NaCl-type NdSb: theory against experiment

Volume. Calculations give 32.78 Å³/atom with r²SCAN and 32.3 Å³/atom with r2SCAN+rVV10. Experiment gives 31.70 Å³/atom (diffraction) and 31.82 Å³/atom (diffraction).

Formation energy. Calculations give -1.449 eV/atom with r²SCAN, -1.19 eV/atom with the RPA on formation and cohesion (on r2SCAN's orbitals) and -1.447 eV/atom with r2SCAN+rVV10. In the lab it is -58.8 kcal/mol, or -1.27 eV/atom (formation enthalpy, NaCl type).